Calculated properties

PBE+D3(BJ) run on SnGe3S8 (I-42m) finished: calculated band gap = 0.9 eV
r2SCAN+D3(BJ) run on ordered Hf0.5Zr0.5Se2 (P2/c), 2D sheet, 2 layers finished: mean distance to the nearest neighbour = 2.668 Å, height between the outermost atoms = 9.338 Å, mean spacing of the layers = 6.211 Å
rev-vdW-DF2 run on TaNbS3Se (P3m1), V_Se⁰, 24-atom cell (remark: doubtful) finished: density of states within about 0.4 eV of the Fermi level = 0.533 states/eV per atom
DFT (PBEsol) run on bcc Fe, (001)-oriented surface, 5.7 Å film finished: density of states within about 0.2 eV of the Fermi level = 1.421 states/eV per atom, spin polarisation near the Fermi level = -64.26 %, largest spin moment on one atom = 2.938 μB
DFT-LDA run on Ru3TiAl2 (P-3m1) (remark: doubtful: it includes the strain energy of another functional's geometry) finished: energy of mixing from RuAl and RuTi in the Pm-3m structure = -47.79 meV/atom
r2SCAN+D3(BJ) run on NaTiWO4 (sodium titanium tungsten oxide) (P3m1), 2D sheet, 1 layer finished: net magnetic moment = 0.1 μB per atom
DFT (PBEsol) run on Zr4Co7Si6 (Im-3m) finished: lattice constant a = 7.657 Å
DFT (PBEsol) run on CdSnAs2 (cadmium tin arsenide) (R-3m), (11-20)-oriented surface, 4.0 Å film finished: mean distance to the nearest neighbour = 2.528 Å, distance between the film's outermost nuclei = 3.406 Å, shortest distance between two atoms = 2.492 Å
DFT-LDA run on SrZrN2 (R-3m), neutral Zr vacancy, 28-atom cell finished: mean outward shift of the defect site's first shell of neighbours = 0.306 Å, largest shift of a host atom = 0.316 Å
DFT (PBEsol) run on VNbO4 (Imm2), (100) surface, 3.9 Å film finished: largest spin moment on one atom = 1.105 μB, density of states within about 0.2 eV of the Fermi level = 0.221 states/eV per atom, spin polarisation near the Fermi level = 95.83 %
PET-OMat-S (machine-learned potential) run on LaB6 (lanthanum boride) (Pm-3m), (110)-oriented surface, 8.8 Å film finished: surface energy = 2.4 J/m²
DFT (PBEsol) run on MnO (R-3m), neutral O interstitial, 28-atom cell finished: net spin moment of the cell = 2 μB, largest spin moment on one atom = 4.290 μB
DFT (PBE) run on intermetallic Ga3Sn (Cm) finished: volume = 23 Å³ per atom
WC run on GaAlAsP (Pmc21) finished: volume = 22 Å³ per atom
PBE0@PBE run on 4H-SnS2 finished: calculated band gap = 2.6 eV [experiment: band gap 2.22 eV (4-layer polytype, optical absorption)]
r2SCAN+rVV10 run on RbKAl2F8 (rubidium potassium aluminum fluoride) (Cmmm), V_F⁰ (site 1 of 3), 24-atom cell, from the pure elements (remark: doubtful: it includes the strain energy of another functional's geometry) finished: formation energy = 7.1 eV
r2SCAN meta-GGA run on HfZrMo2Si2 (hafnium zirconium molybdenum silicide) (Pmc21), V_Hf⁰, 24-atom cell, from the pure elements finished: formation energy = 4.1 eV
HSE06 hybrid DFT run on ordered Hf0.5Ti0.5Cl4 (P-1) finished: calculated band gap = 3.8 eV
DFT (PBEsol) run on B2 YRh (Pm-3m), (110)-oriented surface, 14.4 Å film finished: mean distance to the nearest neighbour = 2.865 Å, distance between the film's outermost nuclei = 12.12 Å, shortest distance between two atoms = 2.753 Å
r2SCAN+rVV10 run on Ta5As4 (I4/m) finished: calculated band gap = 0.0 eV
RPBE run on YSc2N3 (yttrium scandium nitride) (I4/mmm), (110)-oriented surface, 6.9 Å film (remark: doubtful: it includes the strain energy of another functional's geometry) finished: surface energy = 0.9 J/m²
PW91 run on ordered AlP0.5As0.5 (R3m), (11-20)-oriented surface, 17.7 Å film (remark: doubtful: it includes the strain energy of another functional's geometry) finished: surface energy = 0.8 J/m²
WC run on IrCoCu2Al4 (P4mm) finished: density of states within about 0.4 eV of the Fermi level = 0.302 states/eV per atom, spin polarisation near the Fermi level = 1.97 %, largest spin moment on one atom = 0.534 μB
DFT (PBEsol) run on Hf2Zr2TeS4Se3, 2D sheet finished: mean distance to the nearest neighbour = 2.582 Å, height between the outermost atoms = 3.446 Å, lattice constant a = 3.673 Å, lattice constant b = 12.79 Å, mean distance from S to its 3 nearest neighbours = 2.533 Å, mean distance from Te to its 3 nearest neighbours = 2.904 Å